According to PBE+D3(BJ), CuSnO2 (P4mm) (+4.5% uniaxial strain along [001]) has an a-axis lattice constant of 3.840 angstrom, a mass per unit volume of 5.687 g/cc, a mean nearest-neighbour distance of 2.030 angstrom, a min. Cu–1NN distance of 1.955 angstrom, a distance from Cu to its farthest first-shell neighbor of 1.955 angstrom and a mean transverse normal strain of -0.485 %. At the GGA-PBEsol level, La2CoTiO6 (P4/mmm) shows an a-axis lattice constant of 3.876 angstrom, a lattice constant c of 7.571 angstrom, a mass per unit volume of 7.016 g/cc and a mean nearest-neighbour distance of 2.050 angstrom. At the PBE+U level, LiPtCrF6 (P-31c) shows an a-axis lattice constant of 5.208 angstrom and a lattice constant c of 9.431 angstrom. At the GGA-PBE level, Ag4InBi (P-6m2) (at 8 GPa) shows an a-axis lattice constant of 4.820 angstrom, a lattice constant c of 5.858 angstrom, a mass per unit volume of 10.64 g/cc, a mean nearest-neighbour distance of 2.797 angstrom and a mean first-shell distance at the Ag site of 2.992 angstrom. At the GGA-PBEsol level, Co2ZnSn (P4/mmm) (no spin) shows an a-axis lattice constant of 3.022 angstrom, a lattice constant c of 5.678 angstrom, a mass per unit volume of 9.672 g/cc and a mean nearest-neighbour distance of 2.549 angstrom. At the PBE+U level, LiVSiO4 (Cmcm) shows an a-axis lattice constant of 5.517 angstrom, a b-axis length of 8.285 angstrom and a lattice constant c of 6.202 angstrom. At the GGA-PBEsol level, VNbO4 (P-42_1m) (no spin) shows an a-axis lattice constant of 4.702 angstrom, a lattice constant c of 5.760 angstrom, a mass per unit volume of 5.419 g/cc and a mean nearest-neighbour distance of 1.950 angstrom. At the GGA-PBE level, B3 ZnO (at 3 GPa) shows an a-axis lattice constant of 4.595 angstrom, a mass per unit volume of 5.573 g/cc, a mean nearest-neighbour distance of 1.990 angstrom and a mean bond length between the O site and its 4 nearest neighbours of 1.990 angstrom. Experiment gives ZnO (phase not stated) at ambient pressure a density of 5.68 g/cm³ (single crystal, hexagonal, class 6mm). Experiment gives ZnO (zinc-blende, F-43m) at ambient pressure a = 4.47 Å. According to GGA-PBEsol, Cd5S3Se2 (R3m) (+1.5% uniaxial strain along [0001]) has an a-axis lattice constant of 4.176 angstrom, a lattice constant c of 52.20 angstrom, a mass per unit volume of 5.158 g/cc, a mean nearest-neighbour distance of 2.562 angstrom, a min. S–1NN distance of 2.533 angstrom and a distance from S to its farthest first-shell neighbor of 2.549 angstrom. According to r2SCAN+D3(BJ), Cu2CdSnO4 (I4mm) (at 5 GPa) has an a-axis lattice constant of 5.491 angstrom, a lattice constant c of 6.219 angstrom, a mass per unit volume of 7.477 g/cc, a mean nearest-neighbour distance of 2.036 angstrom, a min. Cd–1NN distance of 2.384 angstrom and a distance from Cd to its farthest first-shell neighbor of 2.384 angstrom. According to GGA-PBEsol, Ti2SiGe (Pmmm) has an a-axis lattice constant of 3.626 angstrom, a b-axis length of 3.771 angstrom, a lattice constant c of 4.347 angstrom, a mass per unit volume of 5.489 g/cc, a mean nearest-neighbour distance of 2.616 angstrom and a min. Ti–1NN distance of 2.616 angstrom. According to GGA-PBEsol, SmCo2Ge2 (I4/mmm) (-2.4% biaxial strain in the (001) plane) has an a-axis lattice constant of 3.840 angstrom, a lattice constant c of 10.53 angstrom, a mass per unit volume of 8.848 g/cc, a mean nearest-neighbour distance of 2.443 angstrom, a min. Co–1NN distance of 2.293 angstrom and a distance from Co to its farthest first-shell neighbor of 2.293 angstrom. When unstrained SmCo2Ge2 (I4/mmm) is measured, a = 4.008, c = 10.14 Å (single crystal, 295 K, single-crystal X-ray diffraction). According to GGA-PBE, ilmenite-type NaNbO3 (R-3) has an a-axis lattice constant of 5.384 angstrom, a lattice constant c of 15.88 angstrom, a mass per unit volume of 4.096 g/cc, a mean nearest-neighbour distance of 1.997 angstrom, a min. O–1NN distance of 1.899 angstrom and a distance from O to its farthest first-shell neighbor of 1.899 angstrom. Measurements on it find a = 5.335, c = 15.611 Å (diffraction). Measurements on NaNbO3 (orthorhombic, Pbcm) find a density of 4.55 g/cm³. At the GGA-PBE level, HfTi3Si4 (Pmmm) (+0.5% biaxial strain in the (001) plane) shows an a-axis lattice constant of 3.728 angstrom, a b-axis length of 4.350 angstrom, a lattice constant c of 7.619 angstrom, a mass per unit volume of 5.838 g/cc, a mean nearest-neighbour distance of 2.646 angstrom and a min. Hf–1NN distance of 2.715 angstrom. At the GGA-PBEsol level, zinkosite (ZnSO4) (-1.6% uniaxial strain along [010]) (remark: doubtful: the cell may not be fully relaxed) shows an a-axis lattice constant of 8.652 angstrom, a lattice constant c of 4.788 angstrom, a mass per unit volume of 3.939 g/cc and a mean transverse normal strain of 0.388 %. When ZnSO4 (Pnma) is measured, a = 8.588, b = 6.74, c = 4.77 Å (298 K, X-ray powder diffraction, on the paper's own axes). When unstrained ZnSO4 (Pnma) is measured, the density is 3.8 g/cm³. According to PBE+D3(BJ), BiSb3Te6 (R3m) (+0.5% biaxial strain in the (0001) plane) has an a-axis lattice constant of 4.323 angstrom, a lattice constant c of 59.56 angstrom, a mass per unit volume of 6.926 g/cc, a mean nearest-neighbour distance of 3.054 angstrom, a min. Bi–1NN distance of 3.064 angstrom and a distance from Bi to its farthest first-shell neighbor of 3.234 angstrom. According to GGA-PBEsol, MgZn3O4 (P3m1) (-1% uniaxial strain along [0001]) has an a-axis lattice constant of 3.262 angstrom, a lattice constant c of 10.26 angstrom, a mass per unit volume of 4.996 g/cc, a mean nearest-neighbour distance of 1.972 angstrom, a min. Mg–1NN distance of 1.961 angstrom and a distance from Mg to its farthest first-shell neighbor of 1.982 angstrom. At the GGA-PBE level, LaY3Co4Si4 (P4mm) shows an a-axis lattice constant of 4.008 angstrom and a lattice constant c of 13.57 angstrom. At the GGA-PBEsol level, Ta4Nb3C7 (R-3m) (-1.5% biaxial strain in the (0001) plane) shows an a-axis lattice constant of 3.095 angstrom, a lattice constant c of 54.49 angstrom, a mass per unit volume of 11.98 g/cc, a mean nearest-neighbour distance of 2.203 angstrom, a min. C–1NN distance of 2.197 angstrom and a distance from C to its farthest first-shell neighbor of 2.218 angstrom. At the PBE+D3(BJ) level, NbTaS2Se2 (P3m1) (+1.5% biaxial strain in the (0001) plane) shows an a-axis lattice constant of 3.413 angstrom, a lattice constant c of 12.18 angstrom, a mass per unit volume of 6.705 g/cc, a mean nearest-neighbour distance of 2.517 angstrom, a min. S–1NN distance of 2.463 angstrom and a distance from S to its farthest first-shell neighbor of 2.472 angstrom. According to GGA-PBE, BaSrHfTiO6 (F-43m) has an a-axis lattice constant of 8.168 angstrom, a mass per unit volume of 6.671 g/cc and a mean nearest-neighbour distance of 2.180 angstrom. At the GGA-PBEsol level, Al2Si2O7 (C2/c) shows an a-axis lattice constant of 6.929 angstrom, a b-axis length of 7.682 angstrom, a lattice constant c of 9.426 angstrom, a mass per unit volume of 3.160 g/cc, a mean nearest-neighbour distance of 1.651 angstrom and a conventional unit-cell parameter β of 111.5 deg. Experiment gives Al2Si2O7 (metakaolinite) a density of 2.6 g/cm³ (298 K). According to GGA-PBEsol, SrEu (Cmmm) has an a-axis lattice constant of 4.434 angstrom, a b-axis length of 6.359 angstrom, a lattice constant c of 6.377 angstrom, a mass per unit volume of 4.425 g/cc, a mean nearest-neighbour distance of 3.876 angstrom and a min. Sr–1NN distance of 3.876 angstrom. At the GGA-PBE level, HfO2 (Pca21) (+1% uniaxial strain along [100]) shows an a-axis lattice constant of 5.320 angstrom, a b-axis length of 5.034 angstrom, a lattice constant c of 5.072 angstrom, a mass per unit volume of 10.29 g/cc, a mean nearest-neighbour distance of 2.066 angstrom and a min. O–1NN distance of 2.038 angstrom. When unstrained HfO2 (phase not stated) is measured, the density is 10.1 g/cm³. At the GGA-PBE level, MgCd2ZnTe4 (Cm) shows an a-axis lattice constant of 15.20 angstrom, a b-axis length of 4.582 angstrom, a lattice constant c of 7.962 angstrom, a mass per unit volume of 5.015 g/cc, a mean nearest-neighbour distance of 2.764 angstrom and a conventional unit-cell parameter β of 99.93 deg. At the r²SCAN level, TiSi2O6 (C2) shows an a-axis lattice constant of 9.316 angstrom, a b-axis length of 4.914 angstrom, a lattice constant c of 5.637 angstrom, a mass per unit volume of 2.575 g/cc, a mean nearest-neighbour distance of 1.640 angstrom and a conventional unit-cell parameter β of 91.03 deg. At the PBE+U level, CrSO4 (Pnma) shows an a-axis lattice constant of 8.646 angstrom, a b-axis length of 7.107 angstrom and a lattice constant c of 5.068 angstrom. At the GGA-PBE level, SrCaCu2Sb2 (P-3m1) (-2% uniaxial strain along [0001]) shows an a-axis lattice constant of 4.526 angstrom, a lattice constant c of 8.387 angstrom, a mass per unit volume of 5.562 g/cc, a mean nearest-neighbour distance of 2.851 angstrom, a min. Ca–1NN distance of 3.240 angstrom and a distance from Ca to its farthest first-shell neighbor of 3.291 angstrom. According to rev-vdW-DF2, WMo3O12 (Pm) (+1.5% biaxial strain in the (001) plane) has an a-axis lattice constant of 3.927 angstrom, a b-axis length of 3.777 angstrom, a lattice constant c of 13.84 angstrom, a mass per unit volume of 5.367 g/cc, a mean nearest-neighbour distance of 1.782 angstrom and a min. Mo–1NN distance of 1.681 angstrom. According to GGA-PBE, Bi2FeAlO6 (R3) (+1% uniaxial strain along [0001]) has an a-axis lattice constant of 5.535 angstrom, a lattice constant c of 14.00 angstrom, a mass per unit volume of 8.006 g/cc, a mean nearest-neighbour distance of 2.002 angstrom, a min. Fe–1NN distance of 1.953 angstrom and a distance from Fe to its farthest first-shell neighbor of 2.215 angstrom. At the r²SCAN level, rutile SnO2 (P4_2/mnm) (-1% biaxial strain in the (110) plane) shows an a-axis lattice constant of 4.746 angstrom, a lattice constant c of 3.169 angstrom, a mass per unit volume of 7.014 g/cc, a mean nearest-neighbour distance of 2.046 angstrom, a min. Sn–1NN distance of 2.037 angstrom and a distance from Sn to its farthest first-shell neighbor of 2.063 angstrom. In the lab, unstrained SnO2 (rutile, P42/mnm) shows a density of 6.85 g/cm³. In the lab, unstrained SnO2 (tetragonal, P42/mnm) shows a = 4.737, c = 3.185 Å. At the GGA-PBEsol level, TiNbCu3 (I4mm) (+0.5% biaxial strain in the (001) plane) shows an a-axis lattice constant of 3.090 angstrom, a lattice constant c of 14.34 angstrom, a mass per unit volume of 8.037 g/cc, a mean nearest-neighbour distance of 2.558 angstrom, a min. Cu–1NN distance of 2.501 angstrom and a distance from Cu to its farthest first-shell neighbor of 3.205 angstrom.